r2SCAN+rVV10 gives NbOF3 (I-4) a volume of 13.4 Å³/atom. r²SCAN gives barium hafnium niobium oxide (Ba₃HfNb₂O₉) (P-3m1) (remark: the magnetic order is undecided) a largest atomic moment of 0.25 μB, a magnetisation of 0.00 T, a size of the spin polarisation at Fermi level of 0.0 % and a lead of parallel spins over the best other order of -3 meV per magnetic atom. r²SCAN gives manganese cobalt nickel carbide (MnCo₂NiC) (P4/mmm) a largest atomic moment of 3.98 μB, a magnetisation of 1.68 T, a size of the spin polarisation at Fermi level of 11 % and a lead of parallel spins over the best other order of 60 meV per magnetic atom. r2SCAN+rVV10 predicts that F1 K2 Nb1 O3 (I4mm) has a theoretical band gap of 2.15 eV. HSE06 gives HoOCl (Pmmn) (remark: 4f levels left out) a theoretical least direct gap of 6.53 eV. r2SCAN+rVV10 gives VO(OH) (P21/c) a shear modulus of 97 GPa and a Young's modulus of 242 GPa. r2SCAN+rVV10 gives magnesium selenide (P4₂/mnm) a formation energy of -1.42 eV/atom. Measurements on MgSe (NaCl type (B1), Fm-3m) find a formation enthalpy of -272 kJ/mol (298 K). r²SCAN gives rubidium hexafluorophosphate (Pa-3) a volume of 14.7 Å³/atom. r2SCAN+rVV10 gives hafnium tantalum telluride (HfTa₃Te) (P4/nmm) a volume of 20.8 Å³/atom. r2SCAN+D4 gives C8 N4 S8 (P-1) a theoretical least direct gap of 0.70 eV. r²SCAN gives silver cobalt oxide (Ag₂CoO₂) (P-3m1) a volume of 12.2 Å³/atom. r²SCAN predicts that sodium ruthenium tantalum oxide (Na₂RuTaO₆) (Fm-3m) has a magnetic moment of 0.00 μB/atom. r²SCAN predicts that YMnCo4 (P-6m2) has a largest atomic moment of 3.27 μB, a magnetisation of 1.30 T, a size of the spin polarisation at Fermi level of 51 % and a lead of parallel spins over the best other order of 111 meV per magnetic atom. DD-r2SCANH with spin-orbit coupling predicts that potassium yttrium selenide (KYSe₂) (R-3m) has a theoretical band gap of 3.29 eV. r²SCAN gives Br7 Cr3 Te1 (P3m1) a density of 4.48 g/cm³, an energy above competing phases of 11 meV/atom and a cohesive energy of 2.99 eV/atom. r2SCAN+rVV10 predicts that scandium chromium iodide (ScCrI₆) (R3) has a density of 4.94 g/cm³, an energy above competing phases of 12 meV/atom and a cohesive energy of 3.11 eV/atom. r2SCAN+rVV10 predicts that Br4 Cl1 P1 (P-43m) has a formation energy of -0.42 eV/atom. r2SCAN+rVV10 predicts that FeWCl6 (Cc) has a largest atomic moment of 3.61 μB and a magnetisation of 0.13 T. r2SCAN+U predicts that lithium manganese oxide (Li₂Mn₂O₅) (C2) has a density of 4.10 g/cm³ and an energy above competing phases of 42 meV/atom. HSE06 gives ZrSnSe3 (R-3) a theoretical least direct gap of 1.14 eV and a theoretical band gap with spin-orbit coupling of 0.61 eV. In experiments on ZrSnSe3 (orthorhombic needle-like phase, Pnma), the band gap is 1.07 eV (powder, diffuse reflectance) and the band gap is 1.0 eV (single crystal, 300 K, spectroscopic ellipsometry). PBE gives cotunnite-type strontium dihydride a magnetic moment of 0.00 μB/atom. PBE gives MnCoRhSi (F-43m) a magnetic moment of 1.25 μB/atom. DD-RSH-CAM predicts that Si3O5F2 (Ama2) has a theoretical excess of the least direct gap over the band gap by DD-RSH-CAM of 0.20 eV. PBE gives bismuth(III) fluoride (Fm-3m) a theoretical least direct gap of 4.11 eV.